DFT results

Crystal  Symmetry  System  Theory  Remark  Result  observed
InGaAlP$_3$  Imm2  -2% equibiaxial strain in (001)  PBE0@PBE  -  computed band gap 2.7 eV  -
Si$_2$GeN$_4$  P2$_1$/m  -  LDA  -  hole mass (harmonic mean over directions) 1.129 m_e  -
ordered Ge$_{0.3125}$Si$_{0.6875}$  Pm  -1% equibiaxial strain in (001)  PBEsol  doubtful: the gap is so narrow that the bands may be inverted  mean electron mass 0.26 electron masses  -
L10 CoPt  P4/mmm  at 1.5 GPa  PBE  -  density of states within about 0.2 eV of the Fermi level 1.061 states/eV per atom; mean Fermi velocity 3.959 10⁵ m/s; spin polarisation near the Fermi level -62.02 %; largest spin moment on one atom 1.838 μB  CoPt (P4/mmm): ordered moment = 1.7 μB (for Co, on a powder)
Cs2IBr  Fm-3m  +1.6% biaxial strain in the (001) plane  LAK  -  energy relative to the unstrained cell 2.165 meV/atom; mean in-plane stress, positive in tension 0.495 GPa  -
HfZr3O8  I-42m  -  HSE06@PBE  -  computed band gap 6.2 eV  -
Cd$_2$ZnTe$_3$  I-4m2  -  RPBE  -  volume 35 Å³ per atom  -
K$_2$AgTlF$_6$  Fm-3m  -  PBE  -  computed smallest direct gap 0.289 eV  -
InAlO$_3$  R3c  +1.5% biaxial (0001) strain at constant perpendicular cell length  SevenNet-l3i5 (machine-learned potential)  -  energy relative to the unstrained cell 7.010 meV/atom; mean in-plane stress, positive in tension 6.852 GPa  -
PtWSe$_4$  P2/m  -  LDA  -  energy of formation -0.2 eV per atom  -
PdCo  R-3m  -2.25% equibiaxial strain in (0001)  MACE-MPA-0 (machine-learned potential)  not the ground state  volume 13 Å³ per atom  -
Bi$_2$Te$_2$Se  -  ultrathin sheet, under an in-plane biaxial strain of +1.6%  PBEsol  -  electron affinity 4.8 eV  -
CsTlCl$_3$  Fm-3m  -  r2SCAN  -  volume 35 Å³ per atom  -
PbNi$_2$O$_3$  Cmmm  -  TPSS  -  density of states within about 0.2 eV of the Fermi level 0.483 states/eV per atom; spin polarisation near the Fermi level -42.47 %; largest spin moment on one atom 0.507 μB  -
Mn2FeTe3  R32  -1.5% biaxial strain in the (0001) plane  PBE  -  lattice constant a 7.151 Å; lattice constant c 16.93 Å; density 7.289 g/cm³; mean distance to the nearest neighbour 2.700 Å; shortest distance from Fe to its first shell of neighbours 2.632 Å; longest distance from Fe to its first shell of neighbours 3.173 Å  -
Pb$_2$LaVO$_6$  Pmm2  -  MACE-MPA-0 (machine-learned potential)  -  volume 17 Å³ per atom  -
Cu$_2$ZnSnO$_4$  P4mm  at 3 GPa  r2SCAN  -  density of states within about 0.2 eV of the Fermi level 0.266 states/eV per atom  -
rock-salt SnSe  Fm-3m  -  LDA  -  bulk modulus 59 GPa  SnSe (alpha-SnSe, GeS type, orthorhombic Pnma): bulk modulus = 31.1 GPa (synchrotron powder XRD in DAC)
Y$_2$AgGa  P4/mmm  -  PET-OMat-S (machine-learned potential)  without LO-TO splitting  top optical phonon 148 cm⁻¹  -
NbWCN  Pmm2  -  SevenNet-l3i5 (machine-learned potential)  -  volume 11 Å³ per atom  -
cubic SrSnO$_3$  Pm-3m  -  PBEsol+D3(BJ)  -  volume 13 Å³ per atom  SrSnO3 (Pnma): volume = 13.07 Å³/atom (diffraction)
HfTe$_2$  -  ultrathin sheet  PBE  -  work function 4.4 eV  -
altaite (PbTe)  -  -  optB88-vdW  -  energy of formation -0.4 eV per atom  formation enthalpy = -69.5 kJ/mol
KNbO3  Pm-3m  +2.25% biaxial strain in the (001) plane, other dimensions held  PBE  -  energy relative to the unstrained cell 17.50 meV/atom; mean in-plane stress, positive in tension 8.936 GPa  -